Calculated properties

Task: estimate the hybrid DFT (HSE06) result for a (110)-oriented surface of AlMo [Fd3̄m] (8.7 Å thick layer).
Answer: electron work function 4.7 eV

Task: estimate the BEEF-vdW result for InTi₂N MAX phase.
Answer: density of electronic states g(E) within roughly 0.4 eV on either side of the Fermi level 0.545 states/eV per atom

Task: estimate the DFT (r2SCAN) result for a (100)-oriented slab of Ni₅Pd₂Co₂ (~10 Å thick, indexed on the ordered crystal's axes, outermost Co replaced by Mn).
Answer: electron work function 4.0 eV

Task: estimate the DFT (r2SCAN) result for an Ag atom occupying a Hg lattice site in AlGaHgTe₄ [I4̄] (1-in-5 replacement).
Answer: cell length a 6.212 Å, c lattice constant 11.85 Å, average distance from the dopant site to its 4 nearest neighbors 2.774 Å and relative change in mean atomic volume -0.691 %

Q: What does HSE12+SOC give for Pb substituting for Ir in Ti3IrO [Cmcm] (1 in 6)?
A: The density of electronic states g(E) within roughly 0.4 eV on either side of the Fermi level is 0.395 states/eV per atom.

Task: estimate the vdW-DF2 result for a P atom occupying a S lattice site in Sn₃HfS₂Se₆ [P2/m] (1-in-4 replacement) (remark: doubtful: the moment doesn't fit the electron count, so bands are partly filled on this k-mesh).
Answer: net magnetic moment of the simulation cell (spin only) 0.768 μ_B and maximum atom-resolved spin moment 0.419 μ_B

Q: What does r2SCAN+SOC give for 1T-HfTe2 [P-3m1]?
A: The density of electronic states g(E) within roughly 0.4 eV on either side of the Fermi level is 0.225 states/eV per atom.

Task: estimate the DFT (PBEsol) result for a neutral Br vacancy (site 3 of 3) in Sr₄SbBr₅ [C2/m] (30-atom supercell).
Answer: net magnetic moment of the simulation cell (spin only) 1 μ_B and maximum atom-resolved spin moment 0.057 μ_B

Q: What does DFT (PBEsol) give for a Sc atom occupying a Hf lattice site in Fe₄HfMg [F4̄3m] (1-in-4 replacement)?
A: The density of electronic states g(E) within roughly 0.4 eV on either side of the Fermi level is 0.893 states/eV per atom, the DOS spin polarization near EF is -0.25 %, the net magnetic moment of the simulation cell (spin only) is 22.31 μ_B and the maximum atom-resolved spin moment is 1.548 μ_B.

Task: estimate the DFT (PBEsol) result for Ag₂BeGeS₄ [I4̄].
Answer: elastic stiffness c13 63.75 GPa, elastic stiffness c33 88.45 GPa, elastic stiffness c44 26.74 GPa and ν_VRH 0.357

Measurements on SiO2 (phase not stated) find a band gap of 9.0 eV (300 K).
Task: estimate the B1WC result for SiO₂ [Ibam].
Answer: calculated widest band gap in the vicinity of the Fermi level 7.422 eV and calculated ε(lowest unoccupied) − ε(highest occupied) 7.422 eV

Task: estimate the r2SCAN+D3(BJ) result for Bi substituting for S (site 2 of 2) in a sheet of Sn3S5Se (1 in 20).
Answer: net magnetic moment of the simulation cell (spin only) 1 μ_B and maximum atom-resolved spin moment 0.306 μ_B

Task: estimate the BEEF-vdW result for a Cd atom occupying a Zn lattice site in Zn₃Pd₂PtMg₃ [P6̄2m] (1-in-9 replacement).
Answer: density of electronic states g(E) within roughly 0.4 eV on either side of the Fermi level 0.347 states/eV per atom

Task: estimate the r2SCAN+D3(BJ) result for a neutral Si self-interstitial in RhSi₂ [Cmce] (48-atom supercell).
Answer: density of electronic states g(E) within roughly 0.4 eV on either side of the Fermi level 0.246 states/eV per atom

Q: What does r2SCAN+SOC give for a (101̄0)-oriented surface of InRh₂Ba [R3̄m] (5.3 Å thick layer) (remark: doubtful: it includes the strain energy of another functional's geometry)?
A: The surface formation energy is 0.8 J/m2.

Task: estimate the PBEsol+DMFT result for Cr2B [I4/mcm].
Answer: largest persistent d-electron local moment in the paramagnet 0.200 μ_B, instantaneous d-shell moment (maximum over sites) 1.911 μ_B and quasiparticle mass renormalization 1.250

When AlSb (F-43m) is measured, the longitudinal speed of sound is 4.85 km/s (298 K), the transverse speed of sound is 2.84 km/s and the Debye temperature is 292 K (referred to 0 K).
Task: estimate the optB88-vdW result for zinc blende AlSb.
Answer: longitudinal sound velocity vl (polycrystalline) 4.608 km/s, transverse wave speed cT in a polycrystalline solid 2.644 km/s and Debye temperature ΘD from the average sound velocity 279.6 K

Q: What does DFT (PBEsol) give for a Pb atom occupying an In lattice site (next to 4 As) in In₆As₅Sb [C2] (1-in-24 replacement) (remark: doubtful)?
A: The energy of substitution is 0.9 eV.

Task: estimate the r2SCAN+SOC result for GaTl₂LiF₆ [P3̄m1] (remark: doubtful).
Answer: hole effective mass (harmonic mean over directions) 1.712 m0

Q: What does HISS give for the (11-20) surface of Ba2PtGa [R3m] (9.0 Å film) (remark: doubtful: it includes the strain energy of another functional's geometry)?
A: The surface formation energy is 0.5 J/m2.

Q: What does hybrid DFT (HSE06) give for a (010)-oriented surface of NiPt₅Ge₃ [Amm2] (5.8 Å thick layer) (remark: doubtful: it includes the strain energy of another functional's geometry)?
A: The surface formation energy is 1.4 J/m2.

Task: estimate the DFT (PBEsol) result for a neutral C interstitial in hcp Cd (36-atom simulation cell, with respect to the elemental phases) (remark: doubtful: it relaxed to a cell whose proportions differ from the given one's by over 8%).
Answer: formation enthalpy 3.6 eV

Task: estimate the hybrid DFT (HSE06) result for a neutral C-on-N antisite defect (site 2 of 4) in Zr₂Hf₃CN₄ [R3m] (30-atom supercell).
Answer: density of electronic states g(E) within roughly 0.4 eV on either side of the Fermi level 0.213 states/eV per atom

Task: estimate the MS-PBEl result for a (112̄0)-oriented surface of AuPd₂Pt [R3̄m] (11.1 Å thick layer).
Answer: density of electronic states g(E) within roughly 0.2 eV on either side of the Fermi level 1.441 states/eV per atom

Task: estimate the hybrid DFT (HSE06) result for a Cd atom occupying a Pd lattice site (next to 4 Mg and 8 Pd) in Pd₆CoMg [P4/mmm] (1-in-24 replacement).
Answer: density of electronic states g(E) within roughly 0.4 eV on either side of the Fermi level 0.503 states/eV per atom, DOS spin polarization near EF -36.68 %, net magnetic moment of the simulation cell (spin only) 14.06 μ_B and maximum atom-resolved spin moment 2.571 μ_B

Task: estimate the HISS result for a (101̄0)-oriented surface of Bi₂AsTe [R3̄m] (7.8 Å thick layer).
Answer: electron work function 4.6 eV

Task: estimate the PET-OMat-S+D3(BJ) (machine-learned potential) result for Ag₂TeI₆ [P3̄1m].
Answer: elastic stiffness c11 28.63 GPa, elastic stiffness c12 10.06 GPa, elastic stiffness c13 4.47 GPa, elastic stiffness c33 15.38 GPa and elastic stiffness c44 -0.15 GPa

Q: What does HISS give for a neutral Ti vacancy in Na2TiGeO5 [P4/nmm] (36-atom cell)?
A: The calculated widest band gap in the vicinity of the Fermi level is 3.274 eV, the calculated ε(lowest unoccupied) − ε(highest occupied) is 0.754 eV, the net magnetic moment of the simulation cell (spin only) is 4 μ_B and the maximum atom-resolved spin moment is 1.792 μ_B.

Q: What does hybrid DFT (HSE06) give for Cd₁₅MgSe₈Te₈ [P3m1]?
A: The cell length a is 8.979 Å and the c lattice constant is 14.65 Å.

Task: estimate the DFT (PBEsol) result for Al₇Cu₂Ag₅ [P6̄m2].
Answer: density of electronic states g(E) within roughly 0.4 eV on either side of the Fermi level 0.268 states/eV per atom

As measured, Al2GaN3 (alloy, P63mc) has a band gap of 4.87 eV (film, optical transmittance and reflectance).
Q: What does optB88-vdW give for Al₂GaN₃ [C2/m]?
A: The calculated direct band gap is 3.391 eV.

Q: What does SevenNet-0 (machine-learned potential) give for a (112̄0)-oriented surface of PtZnLa₂O₆ [R3̄] (5.7 Å thick layer)?
A: The surface formation energy is 0.8 J/m2.